Simulation summary

When PtPdSi2 (space group Pmc21, no. 26) is calculated with MACE-MPA-0 (machine-learned potential), the average volume per atom is 15.0 Å3/atom.

When Mg2InB6 (space group Cmmm) is calculated with GGA-PBEsol, the average volume per atom is 10.0 Å3/atom.

We ran GGA-PBEsol on K5Ba2Sb3 (space group I4/mmm, no. 139) and found that its average volume per atom is 42.9 Å3/atom.

We ran PET-OMat-S (machine-learned potential) on ThFeB4 (space group Cmmm) and found that its average volume per atom is 10.4 Å3/atom.

When SrCaTiRuO6 (space group Pmmm) is calculated with SevenNet-l3i5 (machine-learned potential), the average volume per atom is 12.1 Å3/atom.

When Y3AgAu2Mg3 (space group Amm2, no. 38) is calculated with GGA-PBEsol, the average volume per atom is 22.0 Å3/atom.

When Ga3AlP4 (space group Pmm2, no. 25) is calculated with GFN1-xTB (tight binding), the average volume per atom is 22.2 Å3/atom.

When TiVO4 (space group Cmmm) is calculated with GGA-PBEsol, the average volume per atom is 10.0 Å3/atom.

We ran MACE-MPA-0 (machine-learned potential) on SrCaTi2O6 (space group I-42m) and found that its average volume per atom is 11.9 Å3/atom.

When LaYAl2O6 (space group I-42m, no. 121) is calculated with MACE-MPA-0 (machine-learned potential), the average volume per atom is 10.8 Å3/atom.

We ran LDA on Nowotny–Juza LiZnAs and found that its average volume per atom is 16.2 Å3/atom.

We ran PET-OMat-S (machine-learned potential) on orthorhombic TiNiSi and found that its average volume per atom is 13.2 Å3/atom. In the lab, TiNiSi (Pnma) shows a volume of 13.19 Å³/atom (diffraction).